Computed values

- InB2N3 in Cmcm: r²SCAN+rVV10 calculated lowest direct bandgap 1.066 eV
- WS2, freestanding sheet, uniaxially strained by +4.5% along a shortest lattice vector, transverse dimensions unchanged: WC calculated lowest direct bandgap 1.607 eV
- Sr3CoSb2O9 in Immm: PBE+U cell parameter a 5.698 Å, lattice parameter b 8.181 Å, unit-cell parameter c 17.12 Å
- ordered Ca0.5Ba0.5Hf0.5Zr0.5O3 in #6, +2% [100] uniaxial strain: PBEsol calculated electronic band gap 3.55 eV
- cubic TiC, biaxially strained by -0.75% in the (001) plane: PET-OMat-S (machine-learned potential) min. optical phonon freq. at Γ (imag. as negative) 463.0 1/cm
- PbGa4Te7 in P-3m1: PBE+D3 (remark: doubtful: it includes the strain energy of another functional's geometry) E_form -0.22 eV atom⁻¹
- FeAl in #221, biaxially strained by +1% in the (001) plane: PBEsol DOS within ~0.2 eV of EF 1.138 states/eV per atom, average vF 2.970 10⁵ m/s, spin polarization near the Fermi level -76.96 %, highest spin moment of any atom 0.774 Bohr magnetons; vs expt.: unstrained FeAl (Pm-3m): ordered moment = 0 μB (for Fe)
- EuCd2As2 in #164: PBE theoretical density 6.850 g/cm^3, average nearest-neighbour interatomic distance 2.829 Å, cell parameter a 4.508 Å, unit-cell parameter c 7.253 Å, mean distance d_avg of the 6 nearest atoms from the Eu site 3.132 Å; vs expt.: a = 4.441, c = 7.325 Å (trigonal, CaAl2Si2-type, single crystal, 300 K, single-crystal X-ray diffraction)
- wurtzite CdSe in #186, biaxially strained by +1.6% in the (11-20) plane: PBE+D3(BJ) volume per atom 29.3 A^3/atom; vs expt.: unstrained CdSe (P63mc): volume = 28.05 Å³/atom (diffraction)
- L11 PtCu in #166, biaxially strained by -1% in the (0001) plane: EAM (force field) strain energy per atom 2.717 meV/atom, average in-plane stress (tensile positive) -3.451 GPa
- WGeSi in Cmcm, +2% biaxial strain in the (010) plane: LAK (remark: doubtful) DOS within ~0.2 eV of EF 0.092 states/eV per atom
- CdGeN2 in #160: MACE-MPA-0 (machine-learned potential) volume per atom 14.1 A^3/atom
- CrNbS4, freestanding sheet, keeping the CrNbSe4 lattice: PBE average nearest-neighbour interatomic distance 2.423 Å, vertical distance between the top and bottom atoms 2.877 Å, mean distance d_avg of the 3 nearest atoms from the S site 2.446 Å
- Sn2PbSi in #160: PBE DOS within ~0.2 eV of EF 0.137 states/eV per atom
- HfSiC2 in P3m1: PET-OMAD-S (machine-learned potential) volume per atom 13.0 A^3/atom
- ordered Sc0.5Ga0.5N in #166: PBE0 (remark: doubtful: it includes the strain energy of another functional's geometry) ΔE vs. P-3m1 order -0.090 meV/atom
- Fe5Co2Pd2Ni in #38: EAM (force field) (remark: doubtful: it relaxed to a cell whose proportions differ from the given one's by over 8%) volume per atom 12.1 A^3/atom
- CaPbF4 in #166: PBE0@PBE calculated electronic band gap 6.73 eV
- CuO2 in #227, at 2 GPa: PBE volume per atom 11.5 A^3/atom; vs expt.: CuO2 (Fmmm) at ambient pressure: volume = 18.93 Å³/atom (diffraction)
- Fe2CoPtNi4 in #25, +1.5% [010] uniaxial strain: MACE-MPA-0 (machine-learned potential) strain energy per atom 1.631 meV/atom, stress along the uniaxial loading direction (positive for tension) 2.952 GPa
- rhombohedral BiAlO3 in R3c: MACE-MPA-0 (machine-learned potential) volume per atom 11.6 A^3/atom
- ZnFeO2 in #47: PBE calculated electronic band gap 0.00 eV
- In2AlAsSb2 in Cm: SevenNet-0 (machine-learned potential) E_form -0.20 eV atom⁻¹
- face-centered cubic Mo: PET-MAD-S 1.6 (machine-learned potential) (remark: doubtful: the cell is unstable against strain in DFT) elastic constant C11 76.73 GPa, elastic constant C12 206.1 GPa, elastic constant C44 -39.91 GPa